Computed values

trigonal barium nickel tantalum oxide (Ba3NiTa2O9) [P-3m1] by revPBE+D3 => spin moment of Ni 1.60 μB
monoclinic AsSeI [P21/c] by GGA-PBE => volume 34.8 Å³/atom; vs measured: volume = 30.09 Å³/atom (diffraction)
orthorhombic BaZn2As2 by rev-vdW-DF2 => lattice constant a 9.986 Å, lattice constant b 4.259 Å, lattice constant c 10.893 Å; vs measured: a = 10.01, b = 4.246, c = 10.91 Å (diffraction, on the paper's own axes)
1T-VSe2 [P-3m1] by vdW-DF3-opt2 (remark: the same as without the splitting, since it is a metal in vdW-DF3-opt2) => highest phonon at Γ with LO-TO splitting 339 cm⁻¹
hexagonal cesium manganese bromide (CsMnBr3) [P63/mmc] by LAK => bulk modulus 19 GPa
cubic yttrium gallium oxide (Y3Ga5O12) [Ia-3d] by GGA-PBE => lattice constant a 12.421 Å; vs measured: a = 12.273 Å
Sr-åkermanite (Sr2MgSi2O7) by rev-vdW-DF2 => lattice constant a 8.037 Å, lattice constant c 5.175 Å; vs measured: a = 8.011, c = 5.164 Å (293 K, diffraction)
half-Heusler HfNiSn [F-43m] by RPBE => calculated least direct gap 1.16 eV
MnP-type RhGe by OFR2 => energy of formation -0.54 eV/atom; vs measured: formation enthalpy = -110 kJ/mol (by direct synthesis calorimetry)
orthorhombic Cr7C3 by r2SCAN+D4 => lattice constant a 4.482 Å, lattice constant b 6.923 Å, lattice constant c 11.927 Å; vs measured: a = 4.526, b = 7.01, c = 12.142 Å (diffraction, on the paper's own axes)
tetragonal terbium vanadium oxide (TbVO4) [I41/amd] by rev-vdW-DF2 (remark: 4f levels left out) => calculated least direct gap 2.89 eV
zinc-blende HgSe [F-43m] by B3LYP => isotropic shear modulus 15.6 GPa, isotropic Young's modulus 41.8 GPa, isotropic Poisson's ratio 0.336, elastic constant C11 54.1 GPa, elastic constant C12 36.7 GPa, elastic constant C13 36.7 GPa; vs measured: shear modulus = 14.8 GPa (isotropic average of measured elastic constants), Poisson's ratio = 0.361 (isotropic average of measured elastic constants), C11 = 59.5 GPa (single crystal, 298 K), C12 = 43.1 GPa (at 300 K, by pulse-echo sound-velocity measurements)